SnTi2PbO6 (P4/mmm)
functional: SevenNet-0 (machine-learned potential)
min. optical phonon freq. at Γ (imag. as negative): -201.0 1/cm

A15 triniobium aluminide, (001) biaxial strain, ε = -3%
functional: CHGNet 0.3.0 (machine-learned potential)
E_strained − E_unstrained: 30.97 meV per atom
average in-plane normal stress (+ tensile, − compressive): -9.371 GPa

Ag2PtCeMg4 (R-3m)
functional: PET-OMat-S (machine-learned potential)
formation energy from the elements: -0.29 eV atom⁻¹

Ge2BiSbTe5 (P3m1)
functional: rev-vdW-DF2
electron effective mass m*: 0.11 m0

Ru2TaTi (P4/mmm), (001) biaxial strain, ε = -0.5%
functional: PBEsol
mean atomic volume: 14.7 Å³/atom

SbB2N3 (P3m1)
functional: WC
density of states within about 0.4 eV of the Fermi energy: 0.102 states/eV per atom

δ-titanium(II) hydride
functional: PBEsol
cell parameter a: 4.375 Å
ρ: 3.956 g/cm^3
mean nearest-neighbour distance: 1.895 Å
experiment: a = 4.453 Å (powder, 295 K, X-ray diffraction), density = 3.75 g/cm³ (fcc)

ZrCo2 (Fd-3m), on the lattice of TiCo2
functional: PBE
density of states at the Fermi level: 1.071 states/eV per atom